DFT results

HISS run on Al1 Ni2 Pd1 (P4/mmm, no. 123), -0.5% uniaxial strain parallel to [001] (remark: doubtful: the cell isn't fully relaxed) finished: electronic density of states near the Fermi level (within about 0.2 eV) = 0.273 states/eV per atom, spin polarisation near the Fermi level = -6.37 %, highest spin moment of any atom = 0.995 μB, energy relative to the unstrained structure = 95.88 meV/atom, uniaxial stress (tension positive) = 2.255 GPa
r2SCAN+D3(BJ) run on SiP (P-3m1), +0.5% biaxial strain in the (0001) plane finished: a = 3.538 Å, c-axis length = 7.576 Å, mass per unit volume = 2.389 g/cm³, average nearest-neighbor distance = 2.262 Å, minimum distance from P to its nearest neighbors = 2.262 Å, longest P bond length in the first coordination shell = 2.262 Å; vs observed: unstrained SiP (Cmc21): density = 2.4 g/cm³ (powder)
DFT (PBEsol) run on Ga2 P1 Ti6 (P-62m, no. 189) finished: elastic tensor component C33 = 201.4 GPa, elastic tensor component C44 = 93.57 GPa, Voigt-Reuss-Hill Poisson ratio ν_VRH = 0.261, polycrystalline longitudinal elastic wave velocity vl = 6.743 km/s, transverse acoustic velocity vT in polycrystalline form = 3.833 km/s, Debye temperature from elastic wave velocities = 508.6 K
r2SCAN+SOC run on Ir3 Pb2 Sn1 (R32, no. 155) finished: mean atomic volume = 20.5 A^3/atom
HSE06 hybrid DFT run on caesium iodate (R3m, no. 160) (remark: doubtful: two programs disagree under PBEsol) finished: calculated minimum direct energy gap = 4.561 eV; vs observed: band gap = 4.2 eV (powder)
LDA (VWN) run on La1 Pd1 Si1 (P-6m2, no. 187), uniaxial strain ∥ [1-100]: +2.4%, transverse dimensions constant finished: electronic density of states near the Fermi level (within about 0.2 eV) = 0.815 states/eV per atom, Fermi velocity averaged over the Fermi surface = 3.544 10⁵ m/s
DFT-LDA run on ordered MgSn0.75Ge0.25Sb2 (P1, no. 1) finished: calculated minimum direct energy gap = 0.228 eV
r2SCAN meta-GGA run on Fe2 Ni1 V1 (P4/mmm, no. 123), at 2.5 gigapascals (remark: doubtful) finished: net spin moment = 0.70 Bohr magnetons per atom
DFT (PBEsol) run on Hg2 Mg1 S6 Zn3 (Cm, no. 8), shear strain of +2.25% between the [001] and [010] directions finished: lowest optical-branch frequency at the BZ center (negative for an imaginary mode) = 20.00 cm⁻¹
HSE06 hybrid DFT run on ordered AlP0.75As0.25 (P-4m2, no. 115), (001) biaxial strain, ε∥ = +2%, ε⊥ = 0 (remark: without LO-TO splitting) finished: highest-frequency Γ mode without LO–TO splitting = 452 cm⁻¹
SOGGA11 run on ordered GaAs0.5Sb0.5 (R-3m, no. 166), lattice fixed to that of Al2AsSb finished: electronic density of states near the Fermi level (within about 0.2 eV) = 0.438 states/eV per atom, Fermi velocity averaged over the Fermi surface = 9.649 10⁵ m/s
WC run on ZrV3 (Fm-3m), on the lattice of TiV3 finished: electronic density of states near the Fermi level (within about 0.2 eV) = 1.623 states/eV per atom, Fermi velocity averaged over the Fermi surface = 3.596 10⁵ m/s
HSE12s run on Ag1 Cd2 Fe1 (P4/mmm, no. 123), (001) biaxial strain, ε∥ = +3%, ε⊥ = 0 finished: calculated bandgap energy = 0.00 eV
rev-vdW-DF2 run on HfTe (I41md), +6.75% shear strain between [110] and [001] finished: lowest optical-branch frequency at the BZ center (negative for an imaginary mode) = 89.32 cm⁻¹
MACE-MPA-0+D3(BJ) (machine-learned potential) run on ordered ZnSe0.5S0.25Te0.25 (I-42m, no. 121) finished: mean atomic volume = 23.2 A^3/atom
DFT-LDA run on ordered BaHf0.5Zr0.5N2 (I-4, no. 82) (remark: doubtful: it includes the strain energy of another functional's geometry) finished: enthalpy of formation = -1.56 eV per atom